* ordered Si0.25Ge0.75O2 (C2), -2.4% biaxial strain in the (010) plane, other dimensions held: DFT-PBE computed Eg^dir 3.651 eV
* Ca2TiPtO6 (C2/m): DFT-PBEsol computed Eg^dir 1.148 eV
* ordered ZnS0.5Se0.5 (P-4m2), +2.25% biaxial strain in the (001) plane, other dimensions held: LAK computed Eg^dir 2.260 eV
* PbBr2 (Pnma), -1% uniaxial strain along [100]: optB88-vdW computed Eg^dir 2.547 eV
* Be3ZnO4 (Amm2), +3.6% shear strain between [001] and [010]: DFT-PBE computed Eg^dir 3.648 eV
* Mg3CdZn2O6 (P3m1): r²SCAN+D4 computed Eg^dir 1.419 eV
* ordered Mo0.75W0.25Se2 (Pmm2), -1.5% biaxial strain in the (010) plane: r²SCAN+rVV10 computed Eg^dir 1.080 eV
* MgBe2P2 (P-3m1), -2.4% uniaxial strain along [11-20]: HSE06@PBE computed Eg^dir 3.258 eV
* Zn3SSeTe (P3m1): DFT-HSE06 computed Eg^dir 1.304 eV
* Sn3GeSi2N8 (C2), -0.8% uniaxial strain along [010]: HSE06@PBE computed Eg^dir 2.267 eV
* 19H-SiC: PBE+D4 computed Eg^dir 3.096 eV; vs expt.: SiC (cubic, F-43m): smallest direct gap 6.0 eV (300 K)
* ordered In0.5Ga0.5S (P-6m2): r²SCAN+rVV10 computed Eg^dir 1.529 eV
* MgHgTe2 (R3m): DFT-PBEsol computed Eg^dir 0.226 eV
* In3GaTe2Se2, two-dimensional crystal, -1% uniaxial strain in its plane, at right angles to a shortest lattice vector: DFT (LDA) computed Eg^dir 1.234 eV
* inverse perovskite LiBaF3, +3% shear strain between [110] and [001]: HSE06@PBE computed Eg^dir 8.825 eV; vs expt.: unstrained LiBaF3 (Pm-3m): optical gap 10.08 eV (single crystal, VUV absorption edge)
* CaInNH2 (P-6m2), at 1 GPa: PBE0 computed Eg^dir 2.244 eV